{"formula": "ScTi2Mn", "sg": "Immm", "xc": "DFT (r2SCAN)", "maximum magnetic moment on an individual atom [μ_B]": 3.65, "μ_0M_s [T]": 0.03, "magnitude of the spin polarisation P at the Fermi energy [%]": 10, "FM stabilisation energy against the most favourable competing order [meV per magnetic atom]": 56}
{"formula": "tetragonal LiCa2NiN2", "sg": "P4_2/mnm, no. 136", "xc": "DFT (r2SCAN)", "maximum magnetic moment on an individual atom [μ_B]": 0.73, "μ_0M_s [T]": 0.13, "FM stabilisation energy against the most favourable competing order [meV per magnetic atom]": 2}
{"formula": "Sr8Co3MnGa4As4O12", "sg": "P-42m", "xc": "DFT (r2SCAN)", "remark": "the magnetic order is undecided", "maximum magnetic moment on an individual atom [μ_B]": 3.27, "μ_0M_s [T]": 0.05, "magnitude of the spin polarisation P at the Fermi energy [%]": 29}
{"formula": "tetragonal LiMnAl2", "sg": "P4/mmm, no. 123", "xc": "DFT (r2SCAN)", "maximum magnetic moment on an individual atom [μ_B]": 3.20, "μ_0M_s [T]": 0.00, "magnitude of the spin polarisation P at the Fermi energy [%]": 0.00, "FM stabilisation energy against the most favourable competing order [meV per magnetic atom]": -49.8}
{"formula": "monoclinic V2OS3", "sg": "P2_1/m, no. 11", "xc": "r2SCAN+rVV10", "remark": "the magnetic order is undecided", "maximum magnetic moment on an individual atom [μ_B]": 0.95, "magnitude of the spin polarisation P at the Fermi energy [%]": 83, "FM stabilisation energy against the most favourable competing order [meV per magnetic atom]": 3}
{"formula": "tetragonal Y2Ge", "sg": "I4/mmm, no. 139", "xc": "DFT (r2SCAN)", "remark": "the magnetic order is undecided", "maximum magnetic moment on an individual atom [μ_B]": 0.12, "μ_0M_s [T]": 0.07, "magnitude of the spin polarisation P at the Fermi energy [%]": 18, "FM stabilisation energy against the most favourable competing order [meV per magnetic atom]": 2}
{"formula": "triclinic ZrV2S5", "sg": "P-1, no. 2", "xc": "r2SCAN+rVV10", "remark": "the magnetic order is undecided", "maximum magnetic moment on an individual atom [μ_B]": 1.85, "FM stabilisation energy against the most favourable competing order [meV per magnetic atom]": 0.0}
{"formula": "Y5ScFe12Os6B12", "sg": "R-3m", "xc": "DFT (r2SCAN)", "maximum magnetic moment on an individual atom [μ_B]": 2.19, "μ_0M_s [T]": 0.00, "magnitude of the spin polarisation P at the Fermi energy [%]": 0.00, "FM stabilisation energy against the most favourable competing order [meV per magnetic atom]": -33}
{"formula": "LaHf4Mo2", "sg": "Pm", "xc": "DFT (r2SCAN)", "maximum magnetic moment on an individual atom [μ_B]": 0.08, "μ_0M_s [T]": 0.00, "magnitude of the spin polarisation P at the Fermi energy [%]": 1, "FM stabilisation energy against the most favourable competing order [meV per magnetic atom]": 7}
{"formula": "monoclinic CaMnTiN3", "sg": "C2/m, no. 12", "xc": "DFT (r2SCAN)", "maximum magnetic moment on an individual atom [μ_B]": 2.90, "μ_0M_s [T]": 0.00, "FM stabilisation energy against the most favourable competing order [meV per magnetic atom]": -204}
{"formula": "orthorhombic Ti2RuO6", "sg": "Cmmm, no. 65", "xc": "DFT (r2SCAN)", "maximum magnetic moment on an individual atom [μ_B]": 1.03, "μ_0M_s [T]": 0.00, "magnitude of the spin polarisation P at the Fermi energy [%]": 46}
{"formula": "tetragonal Mn2CoGa", "sg": "P4_2/mnm, no. 136", "xc": "DFT (r2SCAN)", "maximum magnetic moment on an individual atom [μ_B]": 3.51, "μ_0M_s [T]": 0.00, "magnitude of the spin polarisation P at the Fermi energy [%]": 0.00, "FM stabilisation energy against the most favourable competing order [meV per magnetic atom]": -151, "experiment": "Mn2CoGa (F-43m): saturation moment per atom = 0.5125 μB (polycrystal, 5 K, SQUID VSM magnetisation)"}
{"formula": "triclinic Ag4MnO3S", "sg": "P1, no. 1", "xc": "r2SCAN+rVV10", "remark": "the magnetic order is undecided", "maximum magnetic moment on an individual atom [μ_B]": 4.24, "μ_0M_s [T]": 0.02, "magnitude of the spin polarisation P at the Fermi energy [%]": 3, "FM stabilisation energy against the most favourable competing order [meV per magnetic atom]": -30}
{"formula": "Pb2Ni2O7", "sg": "Fd-3m", "xc": "DFT (r2SCAN)", "maximum magnetic moment on an individual atom [μ_B]": 0.91, "μ_0M_s [T]": 0.19, "magnitude of the spin polarisation P at the Fermi energy [%]": 85, "FM stabilisation energy against the most favourable competing order [meV per magnetic atom]": 23}
{"formula": "Ni7O8", "sg": "Fm-3m", "xc": "hybrid DFT (HSE06)", "maximum magnetic moment on an individual atom [μ_B]": 1.68, "μ_0M_s [T]": 0.00, "FM stabilisation energy against the most favourable competing order [meV per magnetic atom]": -101}
{"formula": "tetragonal Mn2IrPd", "sg": "I4/mmm, no. 139", "xc": "DFT (r2SCAN)", "maximum magnetic moment on an individual atom [μ_B]": 3.89, "μ_0M_s [T]": 0.00, "magnitude of the spin polarisation P at the Fermi energy [%]": 0.00, "FM stabilisation energy against the most favourable competing order [meV per magnetic atom]": -251}
{"formula": "orthorhombic CaRuO4", "sg": "Pbcn, no. 60", "xc": "DFT (r2SCAN)", "maximum magnetic moment on an individual atom [μ_B]": 0.84, "μ_0M_s [T]": 0.00, "FM stabilisation energy against the most favourable competing order [meV per magnetic atom]": -17.8}
{"formula": "Cu2Mn3Te4", "sg": "Pbcn", "xc": "DFT (r2SCAN)", "maximum magnetic moment on an individual atom [μ_B]": 4.43, "μ_0M_s [T]": 0.00, "FM stabilisation energy against the most favourable competing order [meV per magnetic atom]": -121.2}
{"formula": "tetragonal Pt2NiIn", "sg": "P4/mmm, no. 123", "xc": "DFT (r2SCAN)", "maximum magnetic moment on an individual atom [μ_B]": 0.71, "μ_0M_s [T]": 0.16, "magnitude of the spin polarisation P at the Fermi energy [%]": 54, "FM stabilisation energy against the most favourable competing order [meV per magnetic atom]": 7}
{"formula": "monoclinic Au2ScRuO6", "sg": "P2/m, no. 10", "xc": "DFT (r2SCAN)", "maximum magnetic moment on an individual atom [μ_B]": 1.36, "μ_0M_s [T]": 0.00, "magnitude of the spin polarisation P at the Fermi energy [%]": 0.00, "FM stabilisation energy against the most favourable competing order [meV per magnetic atom]": -7}
{"formula": "rhombohedral Li4Mn(O2)3", "sg": "R3c, no. 161", "xc": "hybrid DFT (HSE06)", "maximum magnetic moment on an individual atom [μ_B]": 4.18, "μ_0M_s [T]": 0.00, "FM stabilisation energy against the most favourable competing order [meV per magnetic atom]": -20}
{"formula": "TiGeMoS4", "sg": "P-1", "xc": "r2SCAN+rVV10", "maximum magnetic moment on an individual atom [μ_B]": 0.30, "μ_0M_s [T]": 0.00, "FM stabilisation energy against the most favourable competing order [meV per magnetic atom]": -10}
{"formula": "NiFe2TaO6", "sg": "P1", "xc": "r2SCAN+U", "maximum magnetic moment on an individual atom [μ_B]": 3.90, "μ_0M_s [T]": 0.76, "FM stabilisation energy against the most favourable competing order [meV per magnetic atom]": -33}
{"formula": "Ti4Si", "sg": "Ibam", "xc": "DFT (r2SCAN)", "remark": "the magnetic order is undecided", "maximum magnetic moment on an individual atom [μ_B]": 0.20, "μ_0M_s [T]": 0.00, "magnitude of the spin polarisation P at the Fermi energy [%]": 0.00, "FM stabilisation energy against the most favourable competing order [meV per magnetic atom]": -1}